First-principles data

tetragonal MgPd$_{2}$Au (I4/mmm)
functional: DFT (r2SCAN)
B$_{0}$: 141 GPa

cubic ordered Mg$_{0.125}$Cd$_{0.875}$Te (F-43m), Ge-for-Cd substitution (Ge$_\text{Cd}$)
functional: the study of a defect in HSE06 (with r2SCAN+rVV10's lattice and size correction)
HSE06 donor charge transition level below the conduction band minimum: 0.92 eV
min(E$_{T}$ − E$_{V}$, E$_{C}$ − E$_{T}$) for the deepest defect level in HSE06: 0.84 eV

tetragonal Fe$_{3}$Pd$_{4}$ (I4/mmm)
functional: DFT (r2SCAN)
shear modulus G: 68 GPa
elastic modulus (E): 181 GPa

hexagonal CaCuP (P6$_{3}$/mmc)
functional: r2SCAN+rVV10
E$_{f}$: -1.00 eV/atom

hexagonal Pd$_{2}$SbPo (P-6m2)
functional: r2SCAN+rVV10
E$_{f}$: -0.34 eV/atom

tetragonal BiIn$_{4}$Se$_{3}$ (I4/mmm)
functional: r2SCAN+rVV10
calculated band-gap energy: 0.00 eV

orthorhombic RbGaO$_{2}$ (Pbca)
functional: DFT (r2SCAN)
magnetic moment per atom: 0.00 Bohr magnetons per atom

cubic thallium iodide, (211) face
functional: r2SCAN+rVV10
specific surface energy: 0.26 J/m2

tetragonal ReAlGe (I4mm), pair: Al Ge
functional: a learned potential, in random cells that it relaxed and DFT didn't
ordering energy ΔE$_{ord}$ from a machine-learned interatomic potential, in cells optimised with that potential and not with DFT: 35 meV per atom

orthorhombic LaNd$_{2}$Ir (Pnma)
functional: r2SCAN+rVV10
remark: 4f levels left out
calculated band-gap energy: 0.00 eV

tetragonal AgIn$_{2}$PSe$_{2}$ (I-4m2), (001) face
functional: r2SCAN+rVV10
remark: may be polar
specific surface energy: 1.06 J/m2

monoclinic Sc$_{2}$PtSi$_{3}$ (P2$_{1}$/m)
functional: DFT (r2SCAN)
B$_{0}$: 126 GPa

trigonal BaAg$_{2}$MnV$_{2}$O$_{8}$ (P-3), (11-24) face
functional: r2SCAN+U
specific surface energy: 0.66 J/m2

trigonal ordered Mg$_{0.125}$Zn$_{0.875}$O (P3m1), Li-for-Zn substitution (Li$_\text{Zn}$)
functional: derived from HSE06, and from the study of a defect (r2SCAN, against HSE06's band edges, with one trapped carrier's self-interaction removed)
depth of the dopant acceptor level from the nearest band edge: 0.49 eV

CoTeO4 (P21/c)
functional: DFT (r2SCAN)
degree of elongation of the equilibrium particle shape: 1.31
Wulff shape flatness: 1.015
Wulff area ratio A$_{hkl}$/A$_{total}$ for the dominant form: 45 %
average surface energy γ$_{avg}$ of the Wulff particle: 0.91 J/m2
energy of formation for a particle 5 nanometres in size: -1.052 eV/atom
equilibrium morphology sphericity: 0.91

triclinic Sr$_{16}$Cu$_{7}$FeO$_{28}$ (P1)
functional: hybrid DFT (HSE06)
E$_{f}$: -2.01 eV/atom

rhombohedral La$_{2}$Ir$_{3}$Al (R-3m)
functional: DFT (r2SCAN)
shear modulus G: 51 GPa
elastic modulus (E): 138 GPa

monoclinic Ag$_{2}$Ti$_{4}$O$_{9}$ (C2/m)
functional: r2SCAN, of the electrons alone, at long wavelengths
Δn: 0.034
refractive index: 2.316

MgTeO4 (P21/c)
functional: HSEsol
calculated direct band gap: 3.55 eV
calculated E$_{gap}$ with SO coupling: 3.56 eV
calculated density: 5.50 g/cm³
ΔE vs. competing phases: -51 meV per atom

Sc10Sb3Te3 (P-62m)
functional: r2SCAN+rVV10
magnetic moment per atom: 0.00 Bohr magnetons per atom

orthorhombic ZrNbN$_{3}$ (Pnma)
functional: hybrid DFT (HSE06)
V/N: 10.6 Å^3/atom

chalcopyrite AgAlS2 (I-42d)
functional: an optimally tuned hybrid with spin-orbit coupling
calculated band-gap energy: 3.84 eV
lab value: band gap 3.13 eV (chalcopyrite)

orthorhombic CdZn$_{2}$Te$_{2}$S (Cmc2$_{1}$)
functional: HSE06 with spin-orbit coupling where it matters, averaged at 300 K, over all directions
HSE06 mean hole effective mass m$_{h}$*: 0.51 m_0

cubic Mg$_{3}$Hg$_{12}$WS$_{16}$ (I-43m)
functional: r2SCAN+rVV10
E$_{f}$: -0.40 eV/atom

monoclinic magnesium dimolybdate (P2$_{1}$/c)
functional: SCAN
calculated direct band gap: 4.02 eV

MnGaF5 (C2/c)
functional: DFT (r2SCAN)
E$_{f}$: -2.89 eV/atom

ilmenite-type calcium stannate, neutral vacant Sn site (Va$_\text{Sn}$), Sn-rich
functional: DFT (r2SCAN)
defect formation energy: 10.71 eV

LiGa3As2Te2 (P-4m2), (001) surface
functional: DFT (r2SCAN)
specific surface energy: 0.40 J/m2

cubic In$_{32}$SiP$_{31}$ (P-43m)
functional: r2SCAN+rVV10
magnetic moment per atom: 0.00 Bohr magnetons per atom

Mn3CrS6 (R-3)
functional: DFT (r2SCAN)
shear modulus G: 27 GPa
elastic modulus (E): 71 GPa

orthorhombic bismuth metasilicate (Cmc2$_{1}$)
functional: DFT (r2SCAN)
B$_{0}$: 75 GPa
lab value: Bi2SiO5 (monoclinic ferroelectric, Cc): bulk modulus 69 GPa (300 K, high-pressure synchrotron powder XRD)

tetragonal SrTe$_{2}$ (I4/mcm)
functional: r2SCAN+rVV10
V/N: 34.5 Å^3/atom